* AlCr2NbS6 in R3: PET-OMat-S (machine-learned potential) (remark: without LO-TO splitting) highest-frequency Γ mode without LO–TO splitting 367 cm^-1
* BaO6SrTa2 in P4/mmm: rSCAN (remark: doubtful: the k-mesh, or the interpolation on it, may be too coarse) electronic DOS g(EF) 0.240 states/eV per atom
* Ba2ZrTiO6 in Fm-3m, -1.6% biaxial strain in the (110) plane: LDA+U+SOC theoretical Eg (direct) 2.662 eV
* Cl3ILiNa3 in R3m, (0001)-plane biaxial strain: +2%: DFT-PBEsol hole effective mass (harmonic mean over directions) 0.687 m₀, E(ε) − E(0) 2.292 meV/atom, average in-plane stress (tensile positive) 0.818 GPa
* HfZr3N4 in P4/mmm: PET-MAD-S 1.6 (machine-learned potential) lowest q = 0 optical phonon frequency ν_opt (minus sign if imaginary) 101.3 cm^-1
* Al3InMg3O12Sc2 in Cm, (001)-plane biaxial strain: +1%: DFT-PBEsol mean atomic volume 11.0 Å^3/atom
* CuGaS2 in P4/mmm, +3% [001] uniaxial strain, lateral dimensions fixed: CHGNet 0.3.0 (machine-learned potential) lowest q = 0 optical phonon frequency ν_opt (minus sign if imaginary) -226.0 cm^-1
* GaO7ScSi2 in C2: SevenNet-l3i5 (machine-learned potential) VRH shear modulus G 67.93 GPa, aggregate Young's modulus Y (VRH) 178.1 GPa, Hill-averaged Poisson ratio 0.311, longitudinal sound velocity vl (polycrystalline) 8.049 km s⁻¹, isotropic aggregate VS 4.216 km s⁻¹, Debye temperature from elastic wave velocities 628.0 K
* Ge6Sn2Se7Te in Pm, +1.5% biaxial strain in the (001) plane: HSE06@PBE theoretical band gap 0.55 eV
* CoMnNiPd in Pmm2: DFT-PBEsol N(E) within ~0.2 eV of EF 0.853 states/eV per atom, ⟨vF⟩ 2.691 10⁵ m/s, spin polarization near EF -37.43 %, highest spin magnetic moment among all atomic sites 3.224 Bohr magnetons
* AgMgSnZn in F-43m: DFT-PBEsol unit cell dimension a 6.749 Å, mass per unit volume 6.834 g/cm³, average nearest-neighbor distance ⟨dNN⟩ 2.922 Å
* B1 LaTe: DFT-PBE mean atomic volume 34.1 Å^3/atom; vs lab value: volume 32.91 Å³/atom (diffraction)
* Hf2N4TiZr in Cm, (010)-plane biaxial strain: +1.5%: DFT-PBE N(E) within ~0.2 eV of EF 0.368 states/eV per atom, E(ε) − E(0) 7.857 meV/atom, average in-plane stress (tensile positive) 7.253 GPa
* CdZnNbVO7 in P1, -1% biaxial strain in the (001) plane: DFT-PBE hole effective mass (harmonic mean over directions) 2.499 m₀, E(ε) − E(0) 1.330 meV/atom, average in-plane stress (tensile positive) -1.456 GPa
* Al7As2P4Sb in Cm: GFN1-xTB (tight binding) Debye temperature from elastic wave velocities 377.4 K
* Ga2S2Se in Imm2: HSE06@PBE theoretical Eg (direct) 1.516 eV